We ran r²SCAN on YPt5 (P6/mmm, no. 191) and found that its net magnetization is 0.00 μB/atom.

When HfNBr (P4/nmm) is calculated with r2SCAN+D4, the average volume per atom is 19.3 Å3/atom. Measurements on HfNBr (Pmmn) find a volume of 21.12 Å³/atom (diffraction).

We ran HSE06 on CuZn2GaTe4 (Pmn21, no. 31) and found that its calculated VBM–CBM gap is 1.75 eV.

When SrTh2O2N2 (R-3m) is calculated with G0W0 from r2SCAN, before the exciton, the calculated G0W0 band gap without excitonic effects is 3.15 eV.

We ran r²SCAN on ordered Sr0.5Ca0.5N (C2/m, no. 12) and found that its net magnetization is 0.00 μB/atom.

When LiYZrO4 (Pca21, no. 29) is calculated with r²SCAN, the mass density is 4.76 g/cm³ and the E_coh is 6.67 eV/atom.

We ran PBE on LuAl2B6 (Pmma, no. 51) and found that its shear modulus is 130 GPa and its Young modulus is 315 GPa.

When AgWF7 (R3) is calculated with r2SCAN+rVV10, the calculated VBM–CBM gap is 2.79 eV.

We ran r2SCAN+U on CoMn(TeO3)2 (Pmc21) and found that its average volume per atom is 15.5 Å3/atom.

When tetragonal LaPt2Ge2 is calculated with r²SCAN, the calculated VBM–CBM gap is 0.00 eV. In experiments on LaPt2Ge2 (P21/c), the band gap is 0 eV (a metal, no gap).

We ran r²SCAN on CeTa3O9 (Ima2, no. 46) and found that its mass density is 7.55 g/cm³ and its E_coh is 7.34 eV/atom.

When Li2TaSbO6 (R3, no. 146) is calculated with r²SCAN, the ε_∞ (r2SCAN) is 4.22.

When CsCl-type CsBr (Pm-3m) is calculated with r2SCAN+rVV10, the K is 18 GPa, the shear modulus is 11 GPa and the Young modulus is 28 GPa. Experiment gives CsBr (Pm-3m) a bulk modulus of 15.9 GPa (single crystal, 260 K, from single-crystal elastic constants), a shear modulus of 8.8 GPa and a Young's modulus of 23 GPa (cubic, 293 K, polycrystal average from single-crystal data).

We ran r2SCAN+rVV10 on RbBi2IF6 (Cmmm, no. 65) and found that its formation energy per atom is -2.47 eV/atom.

When BaMn2Bi2 (I4/mmm, no. 139) is calculated with r2SCAN+rVV10, the largest local moment is 4.25 Bohr magnetons, the magnetization is 0.00 T and the energy change from FM to the most stable non-FM ordering is -260 meV per magnetic atom. Measurements on BaMn2Bi2 (I4/mmm) find an ordered moment of 3.83 μB (for Mn, at 4 K, by neutron diffraction, on a single crystal).

We ran HSE06 on Cu2BeSiS4 (I-4, no. 82) and found that its calculated minimum vertical gap between the valence and conduction bands is 3.01 eV.

When ThBi2 (P4/nmm, no. 129) is calculated with r2SCAN+rVV10, the calculated VBM–CBM gap is 0.00 eV.

We ran PBE on Dy3Pd2Si3 (Cmcm) and found that its average volume per atom is 19.6 Å3/atom.

When NaCu6Se2 (P4/mmm, no. 123) is calculated with r2SCAN+rVV10, the net magnetization is 0.00 μB/atom.

When MnV6O7 (P-3m1, no. 164) is calculated with r2SCAN+U, the average volume per atom is 10.7 Å3/atom.

When Cs4Mg2MoP4 (P-42m, no. 111) is calculated with r²SCAN, the mass density is 3.77 g/cm³ and the E_coh is 2.85 eV/atom.

We ran r2SCAN+U+rVV10 on MnTiBr5 (C2/m, no. 12) and found that its average volume per atom is 28.0 Å3/atom.

When HfSnSeS2 (Pnma) is calculated with r2SCAN+rVV10, the net magnetization is 0.00 μB/atom.

When BaAg2PbS3 (R-3m) is calculated with HSE06, the net magnetization is 0.00 μB/atom.

When K4CrAgAs3 (P21/m) is calculated with r2SCAN+rVV10, the largest local moment is 3.29 Bohr magnetons, the magnetization is 0.00 T and the energy change from FM to the most stable non-FM ordering is -136 meV per magnetic atom.

We ran r2SCAN0 on K2AlF5 (P4/mmm, no. 123) and found that its average volume per atom is 15.9 Å3/atom. Experiment gives it a volume of 16.45 Å³/atom (diffraction).

When LuSc2Hf6 (P63/mmc, no. 194) is calculated with r²SCAN (remark: the magnetic order is undecided), the net magnetization is 0.00 μB/atom.

We ran r2SCAN+rVV10 on SnVO3 (P4mm, no. 99) and found that its net magnetization is 0.00 μB/atom.

We ran r²SCAN on tetragonal NaAlH4 and found that its formation energy per atom is -0.21 eV/atom. Experiment gives it a formation enthalpy of -27 kcal/mol (298 K).

We ran r²SCAN on UPtAs (P-3m1, no. 164) and found that its mass density is 13.34 g/cm³, its E_coh is 5.68 eV/atom and its DOS at E_F is 0.626 per eV per atom.

When CsCr5Se8 (C2/m, no. 12) is calculated with PBE, the largest local moment is 2.78 Bohr magnetons, the magnetization is 0.00 T and the energy change from FM to the most stable non-FM ordering is -17 meV per magnetic atom.

We ran r²SCAN on cubanite (CuFe2S3) and found that its average volume per atom is 18.4 Å3/atom. Experiment gives it a volume of 18.59 Å³/atom (diffraction).